Computed values

Formula; Symmetry; Functional; Volume [Å³/atom]; experiment
K₂Tl₂Te₂Se; C2/m; r2SCAN+rVV10; 37.5; -
VNi₃Ir; Cm; r²SCAN; 11.7; -
Mn₂FeZn; P4mm; r²SCAN; 13.6; -
BaCe(PO₄)₂; C2; r²SCAN; 14.2; -
Cu₂HfSe₃; P2₁/m; r2SCAN+rVV10; 21.4; -
CsTlSiF₆; P312; r²SCAN; 20.6; -
Y₂Ni₂Au; Cmmm; r²SCAN; 19.0; -
Ba₆N₃Br₂Cl; C2/m; r2SCAN+rVV10; 28.3; -
Zr₆Si₂B; P-62m; r²SCAN; 18.7; -
Cd₅PoS₄; I-4m2; r2SCAN+rVV10; 27.2; -
MgHfZn₃; Cmcm; r²SCAN; 16.9; -
Ca2MgIrO6; P21/c; r²SCAN; 11.5; -
Li₂LaCeO₂Se₂; P4mm; r²SCAN; 18.8; -
K₂Mn₃(AsO₄)₃; C2/c; r2SCAN+U; 13.0; -
TiTa₅Fe₆; Immm; r²SCAN; 14.2; -
Nb₄Fe₅Zn; P4/mmm; r²SCAN; 14.2; -
CsTlTe₂; I4/mcm; r2SCAN+rVV10; 39.4; -
LaRhSe3; Pnma; r²SCAN; 22.3; -
BaSr2Mg3; P4/mmm; r²SCAN; 38.5; -
Ag2SnTe3; Fdd2; r2SCAN+rVV10; 32.9; -
Mn₃Fe; Pmm2; r²SCAN; 13.8; -
C₁₆H₁₈O₂S; P2₁; r2SCAN+rVV10; 9.2; -
La5SbSe4; I4/mmm; r2SCAN+rVV10; 29.5; -
Mg₂Au₃Ga; P-3m1; r²SCAN; 17.2; -
C₂₀H₁₇NO; P-1; r2SCAN+rVV10; 9.1; -
Rb₃Bi₂UTe₆; C2/m; r2SCAN+rVV10; 38.7; -
Sc₂Pd₂Zn; Immm; r²SCAN; 18.0; -
VFeAl; I4mm; r²SCAN; 12.8; -
Ti6Nb3Au; P21/m; r²SCAN; 17.4; -
La₄CoSn₂; P2₁/m; r²SCAN; 31.2; -
BaLaTi₂O₆; P4/mmm; r2SCAN+U; 12.5; -
NpB₂; P6/mmm; r²SCAN; 11.6; volume 11.49 Å³/atom (diffraction)